DFT results

Q: What does r2SCAN+rVV10 give for Sr(OH)<sub>2</sub>·H<sub>2</sub>O (space group Cm)?
A: The average electron effective mass is 0.48 m₀.

Q: What does r2SCANh give for NaLi<sub>2</sub>BeAlS<sub>4</sub> (space group Pc)?
A: The volume per atom is 18.0 Å³ per atom.

Task: estimate the PBE result for LaIrIn2 (space group Cmcm).
Answer: B<sub>0</sub> 83 GPa

Q: What does PBEsol give for UNiBi2 (space group P4/nmm)?
A: The enthalpy of formation is -0.04 eV per atom.

Q: What does r2SCAN give for LiHS (space group I222)?
A: The density ρ is 1.39 g/cm^3 and the cohesive energy of the solid is 3.14 eV per atom.
Experiment gives LiHS (P42/mmc) a density of 1.38 g/cm³.

Task: estimate the HSEsol result for KAlPoTe (space group I2<sub>1</sub>2<sub>1</sub>2<sub>1</sub>).
Answer: volume per atom 36.7 Å³ per atom

Task: estimate the r2SCAN+rVV10 result for MnNiP2 (space group P21/m).
Answer: maximum on-site magnetic moment 1.55 μ_B, spontaneous magnetization 0.00 T, unsigned degree of spin polarisation at E<sub>F</sub> 0.0 % and energy by which FM order is favored over the best competing order -25 meV per magnetic atom

Q: What does r2SCAN give for CuVO<sub>3</sub> (space group C2/m) (spin-unpolarized)?
A: The density ρ is 4.94 g/cm^3 and the cohesive energy of the solid is 5.29 eV per atom.

Task: estimate the r2SCAN+rVV10 result for ThI₂F₂ (space group I4̄2d, no. 122).
Answer: volume per atom 26.1 Å³ per atom

Task: estimate the PBEsol against the same mixture result for Na<sub>5</sub>ScO<sub>2</sub>F<sub>4</sub> (space group P-3m1) (compare: mixture).
Answer: E(compound) − E(competing-phase mixture) in PBEsol 5 meV per atom

Q: What does PBE give for RbNd2CuS4 (space group Cmcm)?
A: The density ρ is 4.58 g/cm^3 and the formation energy with respect to competing phases is -25 meV per atom.

Task: estimate the r2SCAN result for NaY(CO<sub>3</sub>)<sub>2</sub> (space group P-4m2).
Answer: volume per atom 17.8 Å³ per atom

Q: What does r2SCAN give for KReO4 (space group I41/a)?
A: The enthalpy of formation is -2.05 eV per atom.
Experiment gives it a formation enthalpy of -264.02 kcal/mol (298 K).

Task: estimate the a learned potential (on structures that it relaxed and DFT didn't) result for Li7Si2O6(AsO4) (space group Cm) (ion: Li, by: vacancy, directions: 1).
Answer: Li vacancy migration barrier along the lowest-energy path (machine-learning potential) 0.82 eV

Q: What does PBEsol give for CaAl2O4 (space group P21/m) (compare: mixture)?
A: The volume calculated with the PBEsol functional is 10.32 Å³ per atom and the PBEsol formation energy is -3.123 eV per atom.
Measurements on CaAl2O4 (P21/c) find a volume of 12.76 Å³/atom (diffraction). Measurements on CaAl2O4 (orthorhombic) find a formation enthalpy of -2326 kJ/mol.

Q: What does r2SCAN give for Co2NiBe5 (space group P4/mmm)?
A: The calculated energy band gap is 0.00 eV.